C2H8FN4O4P (Cc): theory against experiment

Volume. Measurements give 9.40 Å³/atom (120 K, diffraction). Calculations give 9.156 Å³/atom with r2SCAN+D3(BJ)-ATM, 9.335 Å³/atom with rVV10, 9.079 Å³/atom with r2SCAN+D3(BJ), 8.97 Å³/atom with r2SCAN+rVV10, 9.41 Å³/atom with PET-OMat-S+D3(BJ) (machine-learned potential), 9.251 Å³/atom with SevenNet-0+D3(BJ) (machine-learned potential), 9.211 Å³/atom with HSE06+D3 and 9.157 Å³/atom with PET-MAD-S 1.6+D3(BJ) (machine-learned potential).